Computed values

r2SCAN run on hexagonal Y2In intermetallic (space group P63/mmc) finished: volume = 28.4 Å³/atom; vs observed: volume 28.26 Å³/atom (diffraction)
PBEsol run on trigonal indium gallium phosphide (InGa5P6) (space group P3m1) finished: volume = 20.9 Å³/atom
LDA run on tetragonal Ta2CoRu5 intermetallic (space group I4/mmm) finished: volume = 13.7 Å³/atom
PBEsol run on ThSi2-type yttrium disilicide, -1.5% biaxial strain in the (110) plane finished: volume = 18.3 Å³/atom; vs observed: unstrained YSi2 (P6/mmm): volume 17.71 Å³/atom (diffraction)
LDA run on K2MgZnSTe2 (space group Cm) finished: volume = 28.9 Å³/atom
PBEsol run on rhombohedral WCu5 intermetallic (space group R32) finished: volume = 12.2 Å³/atom
r2SCAN run on monoclinic In2AlPSb2 (space group Cm), at 4 GPa finished: volume = 27.9 Å³/atom
PBEsol run on Sn2Ge4Se2TeS3 (space group Cm) finished: volume = 22.8 Å³/atom